MoS$_5$SeW$_2$, two-dimensional (2D) nanosheet | WC | calculated direct band gap 1.710 eV
alpha-LiNOSi, -3.6% axial strain along [010] at fixed cross-section | PBE | calculated direct band gap 5.737 eV
GeO$_4$Ti (space group F$\bar{4}$3m) | PBE0 | calculated direct band gap 6.915 eV
BrCl$_2$Rb$_3$ (space group P$\bar{6}$m2), +2.4% uniaxial strain parallel to [0001] | GW (G₀W₀@LDA) | calculated direct band gap 6.662 eV
Ga$_6$N$_5$P (space group Cm) | HSE06 | calculated direct band gap 0.552 eV
Se$_3$W (space group P$\bar{4}$2$_1$m), (001) in-plane biaxial strain of +1.6% | HSE06 | calculated direct band gap 1.080 eV
Bi2O2Se (space group I4/mmm), -1.5% uniaxial strain along [001] | HSEsol | calculated direct band gap 1.981 eV
Mo$_2$S$_3$Se (space group P3m1) | rev-vdW-DF2 | calculated direct band gap 1.339 eV
N$_4$Si$_2$Zr (space group Pm) | GLLB-SC | calculated direct band gap 4.139 eV
elpasolite BiCs$_2$F$_6$Na (space group Fm$\bar{3}$m) | HSE06 | calculated direct band gap 6.688 eV
LiNbO$_3$ (space group Amm2) | rSCAN | calculated direct band gap 3.865 eV; vs observed: LiNbO3 (R3c): smallest direct gap 4.0 eV (single crystal, 298 K, direct transition)
Al$_2$AsP (space group P3m1), (10$\bar{1}$0) in-plane biaxial strain of +1.5% | GW (G₀W₀@PBE) | calculated direct band gap 2.452 eV
KLiNb$_2$O$_6$ (space group R3) | WC | calculated direct band gap 3.991 eV
Al$_2$LaO$_6$Y (space group I$\bar{4}$2m), -0.8% uniaxial strain parallel to [100] | HSE06 | calculated direct band gap 5.149 eV
ScTe$_2$Tl (space group R$\bar{3}$m) | r2SCAN | calculated direct band gap 0.756 eV
Hf$_3$O$_8$Zr (space group Pmm2) | LDA | calculated direct band gap 4.409 eV
W2SeTe3 (space group P3m1) | r2SCAN+rVV10 | calculated direct band gap 0.907 eV
RuFeTe4 (space group P2/m), +2% uniaxial strain along [010] | TASK | calculated direct band gap 1.259 eV
Cd$_2$PbSeTe$_2$ (space group Imm2) | HSE06 | calculated direct band gap 1.550 eV
O$_8$Si$_3$Sn (space group Fmm2), at 1 GPa | WC | calculated direct band gap 3.349 eV
Ge$_4$SiSn (space group C2) | mBJ | calculated direct band gap 0.842 eV
O$_8$Si$_3$Zr (space group P3), at 1.5 GPa | HSE06@PBE | calculated direct band gap 6.955 eV
hexagonal In2GaAlS6 (space group P-6m2) | r2SCAN | calculated direct band gap 0.770 eV
MgZn5O6 (space group P3m1) | HSE06@PBE | calculated direct band gap 2.808 eV
GaInN$_2$ (space group P$\bar{4}$m2), at 1.5 GPa | HSE06 | calculated direct band gap 1.408 eV; vs observed: In0.5Ga0.5N (alloy, wurtzite, P63mc): band gap 1.75 eV (film, 295 K, optical absorption)
PdPtSe$_4$ (space group P2$_1$/c), ε$_{biax}$ = +1% in the (001) plane, all other strains zero | rev-vdW-DF2 (remark: doubtful: the gap is so narrow that the bands may be crossed or inverted) | calculated direct band gap 0.557 eV
hexagonal Br$_3$CdCs, [11$\bar{2}$0]–[1$\bar{1}$00] shear strain: +1.8% | HSE06@PBE | calculated direct band gap 3.994 eV; vs observed: unstrained Br3CdCs (P63/mmc): optical gap 4.1 eV (experimental value quoted from earlier work)
HfSe$_3$Sr (space group Pm$\bar{3}$m) | HSE06 | calculated direct band gap 1.470 eV
OSeZr (space group P2$_1$3) | r2SCAN | calculated direct band gap 2.979 eV
O$_4$TiZr (space group P2$_1$/m) | PBE | calculated direct band gap 3.362 eV; vs observed: O4TiZr (alloy, Pbcn): band gap 3.65 eV (diffuse reflectance at room temperature)
Ge$_5$N$_8$Si (space group R$\bar{3}$m), (11$\bar{2}$0) in-plane biaxial strain of +0.75% | HSE06@PBE | calculated direct band gap 3.134 eV
Cd$_3$HgS$_3$Se (space group Pm), +3% axial strain along [001] at fixed cross-section | B3PW91 | calculated direct band gap 1.495 eV